{"formula": "LiNbO3-type gallium iron oxide", "xc": "r²SCAN", "average volume per atom [A^3/atom]": 9.8}
{"formula": "titanium disilicide", "sg": "P6₄22, hexagonal", "xc": "r²SCAN", "average volume per atom [A^3/atom]": 14.0, "experimental value": "TiSi2 (Fddd): volume 14.14 Å³/atom (diffraction)"}